Simulation summary

With HSE, we obtain for the (11-20) surface of MgGa (space group #187) (slab thickness = 4.7 Å) (remark: doubtful) a work function of 3.9 eV. Calculations on a neutral Ni vacancy (10-fold site) in Ni5GeAs (space group P4/mmm) (28-atom cell, from the pure elements) with HSE (remark: doubtful: it includes the strain energy of another functional's geometry) yield a formation energy of 0.9 eV. With optB88-vdW, we obtain for TiTaNbMo6 (space group #42) (remark: doubtful: it includes the strain energy of another functional's geometry) a heat of formation of -0.1 eV atom⁻¹. Calculations on the (100) surface of ordered PtGe0.5Sn0.5 (space group #59) (slab thickness = 7.9 Å) with HSE (remark: doubtful: it includes the strain energy of another functional's geometry) yield a surface energy γ of 1.1 J/m^2. With LDA, we obtain for the (11-20) surface of InSbSnS (space group #160) (slab thickness = 7.1 Å) a VBM depth below vacuum of 4.7 eV. With HSE, we obtain for the (11-20) surface of La2PdAgGe2 (space group #187) (slab thickness = 6.6 Å) a work function of 3.8 eV. With sX-LDA, we obtain for the (110) surface of In2GeS (space group #122) (slab thickness = 8.5 Å) a VBM depth below vacuum of 5.1 eV. With AM05, we obtain for the (101) surface of Nb2Pd (space group #140) (slab thickness = 7.9 Å) a theoretical band gap E_g of 0.0 eV. With r²SCAN, we obtain for the neutral Al_V defect in aluminum vanadate (space group #30) (24-site supercell) a net spin magnetic moment per cell of 2 μ_B and a largest on-site spin moment of 0.528 μ_B. With GGA-PBEsol, we obtain for W substituting for Ti (site 1 of 3) in NbTi5C6 (space group P-3m1) (1 in 20) a substitution energy E_sub of 1.0 eV. Calculations on the Na_Pt defect in PtTe (space group #166) (1 in every 14 substituted) with r²SCAN+rVV10 yield a unit-cell parameter a of 4.006 Å, a lattice parameter c of 20.11 Å, an average distance from the impurity site to the 6 nearest atoms of 2.907 Å and a relative change in mean atomic volume of 1.576 %. Calculations on HfZr4CN4 (space group #107) with HSE (remark: doubtful) yield a density of electronic states g(E) within roughly 0.4 eV on either side of the Fermi level of 0.232 states/eV per atom. With r²SCAN+D3(BJ), we obtain for a 2D form of ZnPS3 (space group #148) (2-layer slab) a theoretical lowest direct bandgap of 2.939 eV. With PET-OMat-S (machine-learned potential), we obtain for a neutral C vacancy (next to 3 Hf and 3 Mo) in Ti2Hf2MoC5 (space group R-3m) (40-atom cell, from the pure elements) a formation energy of 0.3 eV. With PBEsol+DMFT, we obtain for Mo substituting for Cr in L12 CrNi3 (space group Pm-3m) (1 in 8) a highest long-lived on-site d-electron moment in the paramagnetic (PM) phase of 3.118 μ_B and a largest equal-time local magnetic moment of any d shell of 3.472 μ_B. Calculations on Hf2O (space group #58) with HSEsol yield a density of electronic states g(E) within roughly 0.4 eV on either side of the Fermi level of 0.234 states/eV per atom. Calculations on Hf2Zr2CN (space group #65) with GAM (remark: doubtful: it includes the strain energy of another functional's geometry) yield a heat of formation of -0.5 eV atom⁻¹. Calculations on the (311) surface of Mg2Si (space group Fm-3m) (17.2 Å film) with HSE12s yield a theoretical band gap E_g of 0.3 eV. Experiment gives bulk Mg2Si (Fm-3m) a band gap of 0.78 eV (optical indirect gap). With PET-OMat-S (machine-learned potential), we obtain for Co3AgAl4 (space group #229) an average volume per atom of 13 Å3/atom. Calculations on the (110) surface of Nb5W3 (space group P4/mmm) (6.8 Å film) with r²SCAN+SOC yield a surface energy γ of 2.8 J/m^2. Calculations on the (10-10) surface of La3BiSe2 (space group #164) (slab thickness = 7.6 Å) with r²SCAN+D3(BJ)-ATM yield a VBM depth below vacuum of 3.0 eV. With r²SCAN, we obtain for the (010) surface of NaLiZnSe2 (space group #12) (slab thickness = 8.1 Å) a VBM depth below vacuum of 5.0 eV. With HSE, we obtain for V8Al4CN3 (space group #164) a density of electronic states g(E) within roughly 0.4 eV on either side of the Fermi level of 0.442 states/eV per atom, a Voigt–Reuss–Hill shear modulus of 136.6 GPa, a VRH-averaged elastic modulus E of 333.3 GPa, a stiffness matrix element C11 of 354.0 GPa, a stiffness matrix element C12 of 64.57 GPa and a stiffness matrix element C13 of 152.6 GPa. With HSE, we obtain for the Te_Sb defect in B5As3Sb2 (space group #5) (1 in every 6 substituted) a theoretical maximum bandgap in the neighbourhood of the Fermi energy of 1.469 eV and a theoretical highest occupied to lowest unoccupied eigenvalue gap of 0.000 eV.